Calculated properties

HgCdS2 [I-42d]
functional: r2SCAN+rVV10
volume per atom: 25 A^3/atom

P2 S1 V3 [No. 194]
functional: GGA-PBEsol
volume per atom: 13 A^3/atom

Os1 Pt1 Sb2 Zr2 [No. 115]
functional: r²SCAN
volume per atom: 21 A^3/atom

As2 Hg1 [No. 33]
functional: r²SCAN
volume per atom: 28 A^3/atom

O4 Rh1 Ta1 [No. 109]
functional: r²SCAN
volume per atom: 11 A^3/atom

Sn2P2S6 [Cmc21]
functional: HSEsol
volume per atom: 25 A^3/atom
experiment: Sn2P2S6 (P21/c): volume = 22.66 Å³/atom (diffraction)

Mn2 Pd5 Sn1 [No. 55]
functional: r²SCAN
volume per atom: 16 A^3/atom

Y3Si6N11 [P4bm]
functional: r²SCAN
volume per atom: 12 A^3/atom